Calculated properties

formula & symmetry & case & functional & remark & result & experiment \\
\hline
RbAuS2 & Pmmm & - & PBEsol & without LO-TO splitting & highest zone-center phonon frequency 337 cm⁻¹ & - \\
ZrV3 & Fm-3m & - & PET-MAD-S 1.6 (machine-learned potential) & - & shear modulus (Hill average) 11.44 GPa; Young's modulus (Hill average) 33.25 GPa; elastic constant C11 143.3 GPa; elastic constant C12 106.7 GPa; elastic constant C44 8.28 GPa; Poisson's ratio (Hill average) 0.453 & - \\
half-Heusler LiNZn & - & uniaxial [111] strain of -1% & PBEsol & - & volume 9.5 Å³ per atom & unstrained LiNZn (F-43m): volume 9.67 Å³/atom (diffraction) \\
In3AlAs2Sb2 & Cmm2 & -1% uniaxial strain along [010] & SevenNet-l3i5 (machine-learned potential) & - & lowest optical phonon at the zone centre (negative if imaginary) 41.25 cm⁻¹ & - \\
AgAu$_{5}$Pt$_{2}$ & No. 139 & uniaxial [110] strain of -1% & PBEsol & - & lowest optical phonon at the zone centre (negative if imaginary) 60.17 cm⁻¹ & - \\
α-AgGaO$_{2}$ & No. 166 & +3% [11$\bar{2}$0]/[0001] shear strain & HSE06 & - & mean distance to the nearest neighbour 2.021 Å; shortest distance from Ga to its first shell of neighbours 1.996 Å; longest distance from Ga to its first shell of neighbours 1.999 Å & - \\
In$_{2}$N$_{3}$Sc & No. 164 & - & PBEsol0 & - & calculated smallest direct gap 2.847 eV & - \\
Be$_{3}$HgS$_{2}$Se$_{2}$ & No. 25 & under biaxial strain of +1.6% in the (001) plane, other dimensions fixed & SCAN+rVV10 & - & energy relative to the unstrained cell 4.881 meV/atom; mean in-plane stress, positive in tension 2.675 GPa & - \\